Simulation summary

## AuAg₄ (I4/m), external pressure of 2.5 GPa
EAM (force field) results
remark: without LO-TO splitting
highest phonon wavenumber at q = 0 (without LO–TO splitting): 171 cm^-1

## 2H-cuprous aluminate
r2SCAN meta-GGA results
remark: without LO-TO splitting
highest phonon wavenumber at q = 0 (without LO–TO splitting): 862 cm^-1
measured: CuAlO2 (delafossite 3R, R-3m): highest zone-centre phonon 773 cm⁻¹ (powder, 300 K, Raman spectroscopy)

## In₇AlSb₈ (R3m)
r2SCAN meta-GGA results
remark: without LO-TO splitting
highest phonon wavenumber at q = 0 (without LO–TO splitting): 311 cm^-1

## BaAu₃Ag₂ (P6/mmm)
HSE06 hybrid DFT results
remark: without LO-TO splitting
highest phonon wavenumber at q = 0 (without LO–TO splitting): 159 cm^-1